Simulation summary

Crystal, Symmetry, System, Functional, Mean atomic volume [Å³ per atom], experiment
O2Si, P6222, (0001)-plane biaxial strain: +2%, DFT (PBEsol), 14.0, unstrained O2Si (P6222): volume 13.23 Å³/atom (diffraction)